ordered Si0.5Sn0.5 [F-43m, #216] by r²SCAN -> bulk modulus 63 GPa
NbAg [P4/nmm, #129], under biaxial strain of -0.5% in the (001) plane by r²SCAN -> lattice constant a 3.405 Å, lattice constant c 6.150 Å, density 9.351 g/cm³, mean distance to the nearest neighbour 2.784 Å, shortest distance from Ag to its first shell of neighbours 2.807 Å, longest distance from Ag to its first shell of neighbours 3.405 Å
Sr2ZrNbO6 [P4/mmm] by r2SCAN+rVV10 -> density of states within about 0.2 eV of the Fermi level 0.221 states/eV per atom
ordered Ga0.5Al0.5N [P3m1, #156], under biaxial strain of -1% in the (11-20) plane by GW (G0W0@PBE) -> calculated band gap 4.4 eV
cubic LaTiO3 [Pm-3m] by GGA-PBE -> density 6.301 g/cm³, mean distance to the nearest neighbour 2.141 Å, lattice constant a 3.955 Å, mean distance from the Ti site to its 6 nearest neighbours 1.978 Å [measured: a = 3.92 Å (diffraction)]
SnGeSi2Te8 [P3] by GGA-PBE -> energy of formation 0.2 eV per atom
ordered In0.2Sc0.8N [R3m, #160] by LDA -> calculated band gap 1.8 eV
HfTi3Si4 [Pm], +1% biaxial strain in the (001) plane by r²SCAN -> density of states within about 0.2 eV of the Fermi level 0.261 states/eV per atom